Calculated properties

As measured, LaAg (Pm-3m) has a = 3.814 Å (CsCl type, polycrystal, 298 K, X-ray diffraction). Within GGA-PBEsol, LaAg (Pm-3m) is found to have a density ρ of 7.745 g/cm³, a mean nearest-neighbour distance of 3.251 Å, a length of lattice vector a of 3.754 Å and an average Ag-site bond length (8 nearest neighbors) of 3.251 Å.

InB2N3 (R-3c) was studied in rev-vdW-DF2, where its density ρ equals 4.456 g/cm³, its mean nearest-neighbour distance equals 1.568 Å, its length of lattice vector a equals 4.903 Å, its c-axis length equals 19.17 Å and its average In-site bond length (3 nearest neighbors) equals 2.039 Å.

Measurements on SbAs (allemontite, R-3m) find a density of 6 g/cm³. Within r²SCAN, SbAs (Pm-3m) is found to have a density ρ of 7.186 g/cm³, a mean nearest-neighbour distance of 3.091 Å, a length of lattice vector a of 3.569 Å and an average As-site bond length (8 nearest neighbors) of 3.091 Å.

Ag₂HgBi (F-43m) was studied in GGA-PBEsol, where its density ρ equals 12.03 g/cm³, its mean nearest-neighbour distance equals 3.037 Å, its length of lattice vector a equals 7.015 Å and its average Bi-site bond length (8 nearest neighbors) equals 3.037 Å.

CdZnV₂O₇ (C2) was studied in LDA, where its density ρ equals 4.825 g/cm³ and its cell angle beta (conventional cell) equals 102.7 degrees.

Experimentally, SrZrO3 (Pnma) has a density of 5.48 g/cm³ and a = 5.811, b = 8.196, c = 5.791 Å (diffraction, on the paper's own axes). orthorhombic perovskite SrZrO₃ (Pnma) was studied in GGA-PBEsol, where its density ρ equals 5.493 g/cm³, its mean nearest-neighbour distance equals 2.176 Å, its length of lattice vector a equals 5.821 Å, its unit-cell edge length b equals 8.172 Å, its c-axis length equals 5.766 Å and its d_min(Zr–any atom) equals 2.094 Å.

Within GGA-PBE, SrAg₂ZrS₄ (Cmm2) is found to have a density ρ of 4.795 g/cm³, a mean nearest-neighbour distance of 2.583 Å, a length of lattice vector a of 9.097 Å, a unit-cell edge length b of 9.478 Å, a c-axis length of 4.200 Å and a mean first-shell distance at the S site of 2.643 Å.

Within GGA-PBE, Hf₂NP (R-3m) is found to have a density ρ of 11.26 g/cm³, a mean nearest-neighbour distance of 2.385 Å, a length of lattice vector a of 3.415 Å, a c-axis length of 17.61 Å and an average Hf-site bond length (3 nearest neighbors) of 2.303 Å.

In₂AlAs₃ (Imm2) was studied in GGA-PBEsol, where its density ρ equals 5.082 g/cm³, its mean nearest-neighbour distance equals 2.514 Å, its length of lattice vector a equals 4.205 Å, its unit-cell edge length b equals 12.60 Å, its c-axis length equals 5.938 Å and its average As-site bond length (4 nearest neighbors) equals 2.575 Å.

Experimentally, SrGa2 (P6/mmm) has a = 4.344, c = 4.732 Å (AlB2 type). Within GGA-PBEsol, SrGa₂ (P6/mmm) is found to have a density ρ of 5.029 g/cm³, a mean nearest-neighbour distance of 2.789 Å, a length of lattice vector a of 4.289 Å, a c-axis length of 4.707 Å and an average Sr-site bond length (12 nearest neighbors) of 3.416 Å.

Mg₂HfZrO₆ (I4/m) was studied in GGA-PBEsol, where its density ρ equals 5.638 g/cm³, its mean nearest-neighbour distance equals 2.093 Å, its length of lattice vector a equals 5.538 Å, its c-axis length equals 7.959 Å and its average Mg-site bond length (8 nearest neighbors) equals 2.560 Å.

Within GGA-PBE, CuZn3O4 (Amm2) is found to have a density ρ of 5.473 g/cm³, a mean nearest-neighbour distance of 1.986 Å, a length of lattice vector a of 3.248 Å, a unit-cell edge length b of 6.515 Å, a c-axis length of 9.283 Å and an average Cu-site bond length (4 nearest neighbors) of 2.000 Å.

Experimentally, CaZnC2O6 (R-3) has a density of 3.445 g/cm³ (minrecordite, calculated from measured cell, X-ray density) and a = 4.818, c = 16.029 Å (minrecordite). CaZnC₂O₆ (R-3) was studied in GGA-PBEsol, where its density ρ equals 3.505 g/cm³, its mean nearest-neighbour distance equals 1.481 Å, its length of lattice vector a equals 4.821 Å, its c-axis length equals 15.92 Å and its average Zn-site bond length (6 nearest neighbors) equals 2.100 Å.

Within GGA-PBE, ScFeO₃ (R-3) is found to have a density ρ of 4.442 g/cm³, a mean nearest-neighbour distance of 1.984 Å, a length of lattice vector a of 5.251 Å, a c-axis length of 13.98 Å and an average Sc-site bond length (6 nearest neighbors) of 2.131 Å.

Ni2AuSn (Pm-3m) was studied in GGA-PBE, where its density ρ equals 11.98 g/cm³, its mean nearest-neighbour distance equals 2.652 Å and its length of lattice vector a equals 6.215 Å.

Within GGA-PBEsol, Sr₂ZrTiO₆ (P4mm) is found to have a density ρ of 5.213 g/cm³, a mean nearest-neighbour distance of 2.100 Å, a length of lattice vector a of 4.003 Å, a c-axis length of 8.157 Å and a d_min(Ti–any atom) of 1.812 Å.

Within GGA-PBEsol, AlB₄N₃Sb₂ (Cm) is found to have a density ρ of 4.430 g/cm³, a mean nearest-neighbour distance of 1.775 Å, a length of lattice vector a of 12.76 Å, a unit-cell edge length b of 2.661 Å, a c-axis length of 9.291 Å and a cell angle beta (conventional cell) of 122.3 degrees.

V₆PtPd (Pm-3) (-1.5% biaxial strain parallel to (001)) was studied in GGA-PBEsol, where its density ρ equals 9.582 g/cm³, its mean nearest-neighbour distance equals 2.414 Å, its shortest bond length from Pd to its first coordination sphere equals 2.623 Å, its longest Pd–neighbour distance in the first coordination sphere equals 2.668 Å and its (001) out-of-plane strain equals 1.062 %.

Within rev-vdW-DF2, TaSiCSn (P3m1) is found to have a density ρ of 8.509 g/cm³, a mean nearest-neighbour distance of 2.271 Å, a length of lattice vector a of 3.144 Å, a c-axis length of 23.23 Å and a mean first-shell distance at the Ta site of 3.007 Å.

In experiments on ZnGa2S4 (I-4), the density is 3.8 g/cm³ (defect chalcopyrite, structure uncertain) and a = 5.274, c = 10.44 Å (thiogallate). Within GGA-PBE, defect chalcopyrite ZnGa₂S₄ is found to have a density ρ of 3.622 g/cm³, a mean nearest-neighbour distance of 2.331 Å, a length of lattice vector a of 5.380 Å, a c-axis length of 10.55 Å and an average Zn-site bond length (4 nearest neighbors) of 2.366 Å.

Within rev-vdW-DF2, B2NP (P-6m2) is found to have a density ρ of 2.253 g/cm³, a mean nearest-neighbour distance of 1.686 Å, a length of lattice vector a of 2.920 Å, a c-axis length of 6.649 Å and an average P-site bond length (3 nearest neighbors) of 1.686 Å.

Cs₂ScInI₆ (Fm-3m) was studied in GGA-PBE, where its density ρ equals 4.044 g/cm³, its mean nearest-neighbour distance equals 3.251 Å, its length of lattice vector a equals 12.49 Å and its mean first-shell distance at the I site equals 2.904 Å.

Mn6InSnC2 (P4/mmm) was studied in GGA-PBEsol, where its density ρ equals 8.537 g/cm³, its mean nearest-neighbour distance equals 2.084 Å, its length of lattice vector a equals 5.445 Å, its c-axis length equals 3.852 Å and its average In-site bond length (12 nearest neighbors) equals 2.731 Å.

Within GGA-PBE, Y₂AlInN₄ (I-4m2) is found to have a density ρ of 5.983 g/cm³, a mean nearest-neighbour distance of 2.173 Å, a length of lattice vector a of 4.816 Å, a c-axis length of 8.988 Å and an average Al-site bond length (6 nearest neighbors) of 2.277 Å.

Within rev-vdW-DF2, HgGeNP (P-6m2) is found to have a density ρ of 6.874 g/cm³, a mean nearest-neighbour distance of 2.332 Å, a length of lattice vector a of 4.039 Å, a c-axis length of 5.441 Å and an average Ge-site bond length (3 nearest neighbors) of 2.332 Å.

Within PBE+D3(BJ), AuInH₄ (Cmmm) is found to have a density ρ of 7.457 g/cm³, a mean nearest-neighbour distance of 1.712 Å, a length of lattice vector a of 5.566 Å, a unit-cell edge length b of 6.558 Å, a c-axis length of 3.853 Å and an average In-site bond length (2 nearest neighbors) of 1.765 Å.

Experimentally, TiO2 (phase not stated) has a density of 4.24 g/cm³ (given as specific gravity). Within GGA-PBEsol, TiO₂ (P3₁21) is found to have a density ρ of 2.245 g/cm³, a mean nearest-neighbour distance of 1.808 Å, a length of lattice vector a of 5.712 Å, a c-axis length of 6.273 Å and a d_min(Ti–any atom) of 1.808 Å.

Within GGA-PBEsol, Ba₂Ca₃As₂O₂ (I4/mmm) is found to have a density ρ of 4.426 g/cm³, a mean nearest-neighbour distance of 2.679 Å, a length of lattice vector a of 4.608 Å, a c-axis length of 20.38 Å and an average Ca-site bond length (4 nearest neighbors) of 2.693 Å.

YIn₂N₃ (C2/c) was studied in r²SCAN, where its density ρ equals 7.471 g/cm³, its mean nearest-neighbour distance equals 2.320 Å, its length of lattice vector a equals 5.745 Å, its unit-cell edge length b equals 10.13 Å, its c-axis length equals 5.806 Å and its cell angle beta (conventional cell) equals 108.4 degrees.

Within GGA-PBE, ZrTiGe₂ (P-6m2) (initial symmetry P3m1) is found to have a density ρ of 6.176 g/cm³, a mean nearest-neighbour distance of 2.652 Å, a length of lattice vector a of 3.963 Å, a c-axis length of 5.620 Å and a d_min(Ti–any atom) of 2.636 Å.

NiIr (Fd-3m) was studied in GGA-PBE, where its density ρ equals 15.98 g/cm³, its mean nearest-neighbour distance equals 2.642 Å and its length of lattice vector a equals 7.473 Å.

Pb2SnHfO6 (P4/mmm) was studied in GGA-PBEsol, where its density ρ equals 9.792 g/cm³, its mean nearest-neighbour distance equals 2.207 Å, its length of lattice vector a equals 4.103 Å, its c-axis length equals 8.133 Å and its average Hf-site bond length (6 nearest neighbors) equals 2.049 Å.